crystal; symmetry; system; theory; remark; result; observed
K2Cd2OSe2; C2/m, monoclinic; -; LDA; -; calculated lowest direct band-gap energy E_dir 1.258 eV; -
Sn7S2Se2Te3; R-3m, rhombohedral; lattice parameters set to Pb7S2Se2Te3 values; HSE06; -; calculated lowest direct band-gap energy E_dir 0.220 eV; -
ordered Mo0.25W0.75O3; Pm, monoclinic; (001)-plane biaxial strain: +0.8%; SCAN0; -; calculated lowest direct band-gap energy E_dir 3.335 eV; -
Ra2SrBr6; P-62m, hexagonal; lattice parameters set to Ba2SrBr6 values; LAK; -; calculated lowest direct band-gap energy E_dir 4.375 eV; -
Y2H2SeS3; Pm, monoclinic; -; LDA; -; calculated lowest direct band-gap energy E_dir 2.078 eV; -
silicon(IV) fluoride; I-43m, cubic; pressure: 8 GPa; DD-r2SCANH; -; calculated lowest direct band-gap energy E_dir 15.82 eV; -
scandium dioxide; C2/m, monoclinic; uniaxial strain ∥ [100]: +3%, transverse dimensions constant; HSE06; -; "calculated lowest direct band-gap energy E_dir 5.337 eV; elastic strain energy 10.32 meV atom⁻¹; uniaxial stress σ (positive in tension) 10.23 GPa"; -
Ba2MgSe2I2; I4/mmm, tetragonal; -; HSE06; -; calculated lowest direct band-gap energy E_dir 3.079 eV; -
Ag5BiF8; C2/m; -; WC; -; calculated lowest direct band-gap energy E_dir 1.421 eV; -
ordered Mg0.5Zn0.5S; R3m, rhombohedral; -; HSE12; -; calculated lowest direct band-gap energy E_dir 4.004 eV; -
Cd2HgSeTe2; Cm, monoclinic; applied [001]–[010] shear of +3.38%; r2SCAN; -; calculated lowest direct band-gap energy E_dir 0.428 eV; -
Mg2CdZnS4; R3m; -; B1WC; -; calculated lowest direct band-gap energy E_dir 2.278 eV; -
Cs5H3F2; C2/m, monoclinic; (001)-plane biaxial strain: -1.2%; HSE06; -; calculated lowest direct band-gap energy E_dir 3.894 eV; -
ordered Mg0.5Cd0.5Se; P-4m2, tetragonal; (100)-plane biaxial strain: -1.5%; r2SCAN; -; calculated lowest direct band-gap energy E_dir 1.904 eV; -
SnGeSeTe; Pmc21; -; SCAN+rVV10; -; calculated lowest direct band-gap energy E_dir 0.624 eV; -
dilanthanum trisulfide; C2/m, monoclinic; -; HSE06; -; calculated lowest direct band-gap energy E_dir 2.996 eV; La2S3 (γ, Th3P4-defect structure, I-43d): optical gap = 2.8 eV
GaAl3N4; P-4m2; -1% biaxial strain in the (100) plane; EV93; -; calculated lowest direct band-gap energy E_dir 3.600 eV; GaAl3N4 (alloy, P63mc): band gap = 5.2 eV (film, doped, 295 K, photoluminescence)
HfSnS2Se2; Cm, monoclinic; -1.5% [001] uniaxial strain; HSE06+D3(BJ); -; "calculated lowest direct band-gap energy E_dir 1.076 eV; elastic strain energy 1.714 meV atom⁻¹; uniaxial stress σ (positive in tension) -1.593 GPa"; -
In2GeBr2I2; C2/m, monoclinic; -; PBEsol; -; calculated lowest direct band-gap energy E_dir 1.094 eV; -
BaLaAuO4; I4mm, tetragonal; -; HSE06; doubtful; calculated lowest direct band-gap energy E_dir 1.029 eV; -
K2SrZn2S4; C2/m, monoclinic; -; TASK; -; calculated lowest direct band-gap energy E_dir 4.064 eV; -
Na3SbS4; I-43m; -; r2SCAN-L; -; calculated lowest direct band-gap energy E_dir 2.212 eV; -
ScCu2GaO4; P-3m1, trigonal; (0001)-plane biaxial strain: +0.75%; LDA; -; calculated lowest direct band-gap energy E_dir 1.463 eV; -
RbIrSe2; R-3m, rhombohedral; lattice parameters set to KIrSe2 values; GAM; -; calculated lowest direct band-gap energy E_dir 1.193 eV; -